Computed values

compound  space group  theory  remark  enthalpy of formation [eV atom⁻¹]  experiment
orthorhombic ordered YZn₂Al₁.₅Ga₀.₅  C222  r2SCAN+rVV10  -  -0.48  -
tetragonal Ba₄GeP  P4/mmm  DFT-LDA  -  -0.69  -
BaSr2Cd2O5  C2/m  r²SCAN  -  -2.20  -
tetragonal LaBi₂O₄I  P4/mmm  HSE  -  -1.92  -
orthorhombic ordered Rb₀.₅Na₀.₅Mg₀.₇₅Zn₀.₂₅As  Fmm2  r²SCAN  -  -0.72  -
Pt2IrZn  Cmmm  DFT-LDA  -  -0.24  -
rhombohedral CsInBr₂  R3̄m  RPA@r2SCAN  -  -1.46  -
Sc2CuO4  P4/ncc  r²SCAN  not the ground state  -2.89  -
monoclinic ordered Mg₀.₅Hg₀.₅S  Cm  HSE  -  -0.91  -
tetragonal Heusler Rh₂FeSb  -  HSE  -  -0.56  -
Mg2Sc6O  Fm-3m  MS0  -  -0.67  -
alpha-molybdenum ditelluride  -  r2SCAN+rVV10  -  -0.31  MoTe2 (P21/m): formation enthalpy = -84 kJ/mol (powder, 298.15 K, quoted from O'Hare and Hope)